{"compound": "tetragonal Sr2Mg2SiGe", "space_group": "P4mm", "method": "DFT-PBEsol", "lowest zone-center optical phonon frequency (negative if imaginary) [cm⁻¹]": 95.82}
{"compound": "CsGaSe2", "space_group": "C2/c", "system": "at 0.5 GPa", "method": "DFT-r2SCAN", "remark": "without LO-TO splitting", "highest Γ-point phonon frequency [cm⁻¹]": 290}
{"compound": "tetragonal KTaAs2", "space_group": "I-42d", "method": "PET-OMat-S (machine-learned potential)", "lowest zone-center optical phonon frequency (negative if imaginary) [cm⁻¹]": 28.82}
{"compound": "tetragonal HgCdSn2Sb4", "space_group": "I-4", "method": "DFT-PBEsol", "remark": "without LO-TO splitting", "highest Γ-point phonon frequency [cm⁻¹]": 176}
{"compound": "β-CoGa", "method": "OFR2", "density of electronic states g(E) within roughly 0.2 eV on either side of the Fermi level [states/eV per atom]": 0.677, "mean Fermi speed [10⁵ m/s]": 2.601}
{"compound": "trigonal PbCdTe2", "space_group": "P3m1", "method": "mTASK", "theoretical Eg (direct) [eV]": 1.911}
{"compound": "trigonal TiNbNi2Zn2", "space_group": "P-3m1", "system": "at 20 GPa", "method": "GAM", "average volume per atom [Å3/atom]": 12}
{"compound": "Fe2RuAl3", "space_group": "P4/mmm", "method": "DFT-r2SCAN", "remark": "doubtful: it relaxed to a cell whose proportions differ from the given one's by over 8%", "total magnetic moment per atom [Bohr magnetons per atom]": 0.7}
{"compound": "orthorhombic V5Ag", "space_group": "Cmmm", "method": "MS-PBEl", "average volume per atom [Å3/atom]": 14}
{"compound": "rhombohedral Pb4ZnS4Se", "space_group": "R3m", "method": "DFT-r2SCAN", "directionally averaged hole effective mass (harmonic mean) [m_0]": 0.457}
{"compound": "γ-Si3N4", "space_group": "Fd-3m", "system": "+4.5% uniaxial strain along [111], other dimensions held", "experiment": "unstrained Si3N4 (c (cubic), Fd-3m): band gap = 4.8 eV", "method": "DFT-HSE06", "theoretical Eg (direct) [eV]": 4.330}
{"compound": "Rb2GeF2Cl4", "space_group": "I4/mmm", "method": "DFT-r2SCAN", "average volume per atom [Å3/atom]": 25}
{"compound": "orthorhombic Ga2AlAs3", "space_group": "Pmm2", "method": "DFT-PBEsol", "theoretical energy band gap [eV]": 0.8}
{"compound": "orthorhombic MnCo3B2", "space_group": "Fmm2", "method": "MACE-MPA-0 (machine-learned potential)", "average volume per atom [Å3/atom]": 9}
{"compound": "YAlO3", "space_group": "P21/m", "experiment": "YAlO3 (P63/mmc): volume = 12.34 Å³/atom (diffraction)", "method": "DFT-r2SCAN", "average volume per atom [Å3/atom]": 13}
{"compound": "Cs2HOCl", "space_group": "P21/m", "system": "on the lattice of Rb2HOCl", "method": "DFT-r2SCAN", "lowest zone-center optical phonon frequency (negative if imaginary) [cm⁻¹]": 27.74, "mean clamped-ion dielectric constant": 2.754, "n_avg (long-wavelength limit, mean over directions)": 1.660}
{"compound": "Fe6PbSi", "space_group": "P4/mmm", "method": "AM05", "density of electronic states g(E) within roughly 0.2 eV on either side of the Fermi level [states/eV per atom]": 0.806, "spin polarization near EF [%]": -35.48, "largest on-site spin moment [μ_B]": 2.625}
{"compound": "wurtzite beryllium telluride", "system": "at 1 GPa", "experiment": "BeTe (zinc blende, F-43m) at ambient pressure: band gap = 2.8 eV (300 K, indirect, optical reflection)", "method": "DFT-HSE06", "theoretical energy band gap [eV]": 2.9}
{"compound": "Mn2PtGe", "space_group": "P4/mmm", "system": "-1.2% uniaxial strain along [100]", "method": "DFT-r2SCAN", "lattice parameter c [Å]": 3.881, "density [g/cm^3]": 10.55, "average nearest-neighbor distance [Å]": 2.744, "minimum first-shell distance around Mn [Å]": 2.744, "longest Mn–X distance (X = first-shell neighbor) [Å]": 2.767, "mean lateral strain ε_lat [%]": 0.445}
{"compound": "Al3BP4", "space_group": "P-4m2", "method": "DFT-HSE06", "theoretical Eg (direct) [eV]": 1.716}
{"compound": "rhombohedral Sc2Si3Ge", "space_group": "R-3m", "method": "AM05", "density of electronic states g(E) within roughly 0.2 eV on either side of the Fermi level [states/eV per atom]": 0.805}
{"compound": "tetragonal CaRu2Sb2", "space_group": "I4/mmm", "method": "DFT-r2SCAN", "theoretical energy band gap [eV]": 0.0}
{"compound": "orthorhombic HfTi2GeO8", "space_group": "Cmmm", "system": "on the lattice of HfSn2GeO8", "method": "TASK", "theoretical energy band gap [eV]": 2.6}
{"compound": "orthorhombic Cs2Pb2I3Cl2Br", "space_group": "Amm2", "method": "DFT-r2SCAN", "average volume per atom [Å3/atom]": 43}